Computed values

Crystal, Symmetry, System, Method, Remark, Result, lab value
STeW, P3m1, "neutral Te-site vacancy (VTe) (site 3 of 4), 36-atom cell, from the pure elements", r²SCAN, doubtful: it includes the strain energy of another functional's geometry, formation energy E_f 1.8 eV, -
SeTe2, P1, -, PBE+D3, doubtful: it includes the strain energy of another functional's geometry, alloy formation energy referenced to the P3121 phases of tellurium and selenium -22.51 meV/atom, -
B1 NSc, -, "(110) surface, 9.6 Å film", GGA-PBEsol, -, ionisation energy 3.0 eV, -
indium gallium nitride (InGaN2), C2/m, -, GGA-PBE, doubtful, mh* (harmonic average over directions) 0.617 m_0, -
BaGeLi2Se4, I-42m, -, r²SCAN+D3(BJ)-ATM, -, Hill shear modulus 20.07 GPa; E_VRH 51.14 GPa; maximum zone-centre phonon frequency ω_max of the modelled cell 314.7 cm⁻¹; Poisson's ratio (Hill) 0.274; vL (polycrystal) 3.822 km s⁻¹; transverse acoustic velocity vT in polycrystalline form 2.133 km s⁻¹, -
AsGa5Sb4, Imm2, -, WC, doubtful: it includes the strain energy of another functional's geometry, E_form -0.1 eV/atom, -
HfO2, Pca21, "(100) surface, 7.8 Å film", LDA, doubtful: it includes the strain energy of another functional's geometry, surface energy per unit area 1.9 J/m^2, -
SnS2, Fd-3m, "neutral S-on-Sn antisite, 48-atom cell", GGA-PBE, -, average outward relaxation of the first-neighbor shell around the defect -0.119 Å; maximum change in position of a host atom 0.134 Å, -
scandium aluminum nitride (Sc3AlN4), Cmmm, "neutral Al-site vacancy (VAl), 32-atom cell, from the pure elements", AM05, doubtful: it includes the strain energy of another functional's geometry, formation energy E_f 7.6 eV, -
rhombohedral BaTiO3, R3m, -, HSE, -, calculated largest spacing between adjacent energy levels near the Fermi level 3.742 eV; calculated HOMO-LUMO gap 3.742 eV, "BaTiO3 (perovskite): band gap 3.2 eV (approximate, undoped)"
Mg6GaSb, Pmm2, "neutral Sb vacancy, 32-atom cell", r²SCAN, -, average outward relaxation of the first-neighbor shell around the defect -0.059 Å; maximum change in position of a host atom 0.193 Å, -
niobium rhenium silicide (NbReSi), P31m, "substitutional As on the Si site (AsSi) (6-fold site), 1 in 9", r²SCAN, -, cell length a 6.748 Å; cell length c 3.434 Å; average distance from the dopant site to its 6 nearest neighbors 2.576 Å; ΔV/V (per-atom volumes) 1.368 %, -
MgZnSSe, P3m1, "(11-20) surface, 4.0 Å film", PBE0@PBE, -, electron affinity (EA) 2.6 eV, -
B2NP, P3m1, "substitutional Si on the P site (SiP), 1 in 9", r²SCAN, -, ΔE_sub 1.8 eV, -
scandium aluminum indium nitride (Sc2AlIn3N6), Cm, -, r²SCAN, -, "Hill shear modulus 57.24 GPa; E_VRH 152.6 GPa; maximum zone-centre phonon frequency ω_max of the modelled cell 642.9 cm⁻¹; E_mix (ref. ScInN2 and AlInN2, both R3m) -0.250 meV/atom; Poisson's ratio (Hill) 0.333; vL (polycrystal) 6.569 km s⁻¹", -
WMoS4, Pm, "sheet, 2 layers", LDA, -, calculated lowest direct band-gap energy E_dir 1.652 eV, "bulk Mo0.5W0.5S2 (alloy, 2H, P63/mmc): smallest direct gap 1.94 eV (80 K, reflectance spectroscopy)"